Computed values

Within DFT-r2SCAN, P substituting for C (next to 1 Hf and 3 Si) in HfSiC2 in P3m1 (16.7% P) is found to have a cell length a of 3.417 Å, a lattice parameter c of 5.599 Å, a mean distance between the dopant and its 4 nearest neighbours of 2.477 Å and a change in average atomic volume of 8.119 %.
Cl substituting for S (site 3 of 3) in Hf2ZrS3Se3 in P3m1 (1 in 12) was studied in rev-vdW-DF2, where its cell length a equals 3.682 Å, its lattice parameter c equals 18.03 Å, its mean distance between the dopant and its 3 nearest neighbours equals 2.677 Å and its change in average atomic volume equals -0.122 %.
Within DFT-PBEsol, Sn3GeO8 in Cmmm is found to have a cell length a of 6.610 Å, a cell length b of 6.637 Å, a lattice parameter c of 6.268 Å, a theoretical density of 6.724 g/cm^3, a mean NN distance of 1.973 Å and a mean nearest-neighbour (NN) distance of germanium for a coordination number of 6 of 1.925 Å.
Experimentally, LaAlGe (I41md) has a = 4.339, c = 14.821 Å (tetragonal, ordered alpha-ThSi2 derivative, single crystal, 300 K, powder XRD). LaAlGe in I41md was studied in DFT-PBE, where its cell length a equals 4.370 Å and its lattice parameter c equals 14.86 Å.
Zn substituting for Al in Ti2NbRu4Al in R-3m (1 in 4) was studied in DFT-PBE, where its cell length a equals 4.364 Å, its lattice parameter c equals 21.43 Å, its mean distance between the dopant and its 14 nearest neighbours equals 2.840 Å and its change in average atomic volume equals 0.056 %.
Within DFT-r2SCAN, ordered CsBr0.5I0.5 in No. 123 is found to have a cell length a of 4.468 Å, a lattice parameter c of 8.956 Å, a theoretical density of 4.390 g/cm^3, a mean NN distance of 3.838 Å and a shortest interatomic contact of 3.802 Å.
Measurements on NbTe2 (C2/m) find a = 19.436, b = 3.645, c = 9.327 Å (single crystal, 295 K, single-crystal XRD, on the paper's own axes) and a density of 7.6 g/cm³. monoclinic NbTe2 in C2/m was studied in DFT-PBEsol, where its cell length a equals 14.52 Å, its cell length b equals 3.602 Å, its lattice parameter c equals 9.286 Å, its theoretical density equals 7.604 g/cm^3, its mean NN distance equals 2.733 Å and its angle between the a and c axes of the conventional cell equals 110.1 deg.
Within DFT-PBE, a Ga_Si center in MoSiC2 in No. 186 (1/8 substitution) is found to have a cell length a of 3.138 Å, a lattice parameter c of 11.14 Å, a mean distance between the dopant and its 4 nearest neighbours of 2.037 Å and a change in average atomic volume of 1.185 %.
Within DFT-PBEsol, Co substituting for Ni (site 1 of 2) in MnNi2TiO6 in R3 (1 in 8) is found to have a cell length a of 4.905 Å, a lattice parameter c of 13.54 Å, a mean distance between the dopant and its 6 nearest neighbours of 2.020 Å and a change in average atomic volume of 0.214 %.
As measured, CoAl (Pm-3m) has a = 2.86 Å and a density of 6.14 g/cm³ (B2, from lattice parameters). B2 CoAl was studied in DFT-PBEsol, where its cell length a equals 2.823 Å, its theoretical density equals 6.344 g/cm^3, its mean NN distance equals 2.444 Å and its mean nearest-neighbour (NN) distance of cobalt for a coordination number of 8 equals 2.444 Å.
Within DFT-PBEsol, TaNb2N3 in No. 38 is found to have a cell length a of 2.861 Å, a cell length b of 2.930 Å, a lattice parameter c of 15.23 Å, a theoretical density of 10.63 g/cm^3, a mean NN distance of 2.208 Å and a shortest interatomic contact of 2.198 Å.
Pb substituting for As in NbSiAs in P4/nmm (1 in 8) was studied in DFT-r2SCAN, where its cell length a equals 3.525 Å, its lattice parameter c equals 8.002 Å, its mean distance between the dopant and its 9 nearest neighbours equals 2.934 Å and its change in average atomic volume equals 2.303 %.
Cl substituting for S in NaCrS2 in R-3m (under -3% of biaxial strain in the (0001) plane, 1 in 14) was studied in DFT-PBEsol, where its cell length a equals 3.431 Å, its lattice parameter c equals 19.70 Å, its mean distance between the dopant and its 3 nearest neighbours equals 2.506 Å and its change in average atomic volume equals -0.091 %.
A C_N center (site 4 of 6) in In3GaAl2N6 in No. 156 (1/18 substitution) was studied in DFT-PBEsol, where its cell length a equals 3.324 Å, its lattice parameter c equals 16.43 Å, its mean distance between the dopant and its 4 nearest neighbours equals 2.067 Å and its change in average atomic volume equals 0.509 %.
Within DFT-PBEsol, an As_Si center (site 2 of 3) in ordered Ge0.7Si0.3 in No. 8 (1/9 substitution) is found to have a cell length a of 6.922 Å, a cell length b of 3.989 Å, a lattice parameter c of 16.27 Å, a mean distance between the dopant and its 4 nearest neighbours of 2.511 Å and a change in average atomic volume of 1.014 %.
ordered Sn0.5Ge0.5O2 in No. 65 was studied in DFT-PBEsol, where its cell length a equals 6.456 Å, its cell length b equals 6.560 Å, its lattice parameter c equals 3.054 Å, its theoretical density equals 6.557 g/cm^3, its mean NN distance equals 1.932 Å and its shortest interatomic contact equals 1.891 Å.
F substituting for C (site 4 of 4) in Si2C3 in I-4m2 (1 in 30) was studied in DFT-PBE, where its cell length a equals 2.964 Å, its lattice parameter c equals 21.86 Å, its mean distance between the dopant and its 4 nearest neighbours equals 2.154 Å and its change in average atomic volume equals 0.568 %.
Within DFT-PBEsol, HfC in No. 186 is found to have a cell length a of 3.755 Å and a lattice parameter c of 9.250 Å.
SnSTe in No. 156 was studied in r²SCAN+D3(BJ), where its cell length a equals 3.886 Å, its lattice parameter c equals 12.57 Å, its theoretical density equals 5.627 g/cm^3, its mean NN distance equals 2.728 Å and its average interlayer distance d equals 6.283 Å.
Within DFT-PBE, Li3PS4 in No. 121 is found to have a cell length a of 5.594 Å, a lattice parameter c of 10.22 Å, a theoretical density of 1.869 g/cm^3, a mean NN distance of 2.218 Å and a shortest interatomic contact of 2.070 Å.
A Ca_Sc center in ScIn3O6 in No. 146 (1/4 substitution) was studied in DFT-r2SCAN, where its cell length a equals 5.500 Å, its lattice parameter c equals 14.63 Å, its mean distance between the dopant and its 6 nearest neighbours equals 2.313 Å and its change in average atomic volume equals 1.555 %.
Within DFT-PBEsol, BiRuO3 in No. 161 is found to have a cell length a of 5.735 Å and a lattice parameter c of 12.41 Å.
Within DFT-PBEsol, N substituting for O (site 2 of 2) in Ni3TeO6 in R3 (1 in 24) (remark: not the ground state) is found to have a cell length a of 5.076 Å, a lattice parameter c of 13.68 Å, a mean distance between the dopant and its 4 nearest neighbours of 1.957 Å and a change in average atomic volume of -0.369 %.
Within DFT-PBE, K2CdSiSe4 in I-4 is found to have a cell length a of 7.540 Å, a lattice parameter c of 8.773 Å, a theoretical density of 3.559 g/cm^3, a mean NN distance of 2.624 Å and a shortest interatomic contact of 2.304 Å.